First-principles data

CdZn3Se2Te2 (P-4m2) / DFT-r2SCAN (remark: doubtful: it includes the strain energy of another functional's geometry) / heat of formation: -0.7 eV/atom
Sc4Te2Se (R-3m) / PET-MAD-S 1.6 (machine-learned potential) / heat of formation: -1.2 eV/atom
BiSb (bismuth antimonide) (F-43m) / TPSS / heat of formation: 0.3 eV/atom
intermetallic TiCu (C2/m) / DFT-PBE / heat of formation: 0.0 eV/atom [expt.: TiCu (P4/nmm): formation enthalpy -22.2 kJ/mol (powder, calorimetry)]
InAlSb2 (R3m) / PET-MAD-S 1.6+D3(BJ) (machine-learned potential) / heat of formation: -0.2 eV/atom
ZrSSe (P3m1) / PBE+D3(BJ) / heat of formation: -1.5 eV/atom
LiInO<sub>2</sub> (lithium indium oxide) (P4/nmm) / DFT (LDA) / heat of formation: -1.9 eV/atom
Ir3Ge7-type Mo<sub>3</sub>Sb<sub>7</sub> / DFT-r2SCAN / heat of formation: 0.0 eV/atom
PtNi<sub>3</sub>Si<sub>8</sub> (platinum nickel silicide) (R-3m) / MACE-MPA-0 (machine-learned potential) / heat of formation: -0.3 eV/atom
As<sub>4</sub>S<sub>3</sub>Te<sub>3</sub> (C2/m) / PBE+D3(BJ) / heat of formation: 0.0 eV/atom
RhCr<sub>2</sub>P<sub>2</sub>O<sub>10</sub> (P2<sub>1</sub>/c) / PBE+U / heat of formation: -2.3 eV/atom
SnZrSrBaO<sub>6</sub> (P4/mmm) / DFT-PBEsol / heat of formation: -2.9 eV/atom
intermetallic IrAl<sub>3</sub> (Pm-3m) / DFT-PBEsol / heat of formation: -0.5 eV/atom
ScSb<sub>3</sub>Te<sub>6</sub>, two-dimensional structure / DFT-PBEsol / heat of formation: -0.4 eV/atom
intermetallic NbMoRh<sub>6</sub> (P-6m2) / DFT-r2SCAN / heat of formation: -0.4 eV/atom
Li2TaNbN2Cl2 (P-6m2) / PET-MAD-S 1.6 (machine-learned potential) (remark: doubtful: it includes the strain energy of another functional's geometry) / heat of formation: -1.0 eV/atom